BN (F-43m), +1% biaxial strain in the (111) plane by LDA => volume 5.8 Å^3/atom; vs experimental value: unstrained BN (F-43m): volume 5.91 Å³/atom (diffraction)
Te2TlY (R-3m) by LDA (remark: doubtful: the gap is so narrow that the bands may be crossed or inverted) => calculated band gap 0.06 eV